Simulation summary

[PET-OMat-S (machine-learned potential)] CoPdSi2 (P21): compression modulus = 182 GPa
[vdW-DF-cx] trigonal Se (P3221), +1% biaxial strain in the (0001) plane: calculated direct band gap = 0.510 eV; vs observed: unstrained Se (P3221): smallest direct gap = 1.95 eV (at an unstated temperature)
[optB88-vdW] AuCuSn8 (C222), +2% uniaxial strain along [100], other dimensions held: calculated band gap Eg = 0.00 eV
[DFT-LDA] magnesia (MgO) (Fm-3m): unit-cell edge length a = 4.162 Å, crystallographic density Dx = 3.714 g cm⁻³, nearest-neighbor distance averaged over all atoms = 2.081 Å, shortest bond length from Mg to its first coordination sphere = 2.081 Å, longest Mg–X distance (X = first-shell neighbor) = 2.081 Å; vs observed: a = 4.213 Å (face-centred cubic), density = 3.58 g/cm³ (magnesia)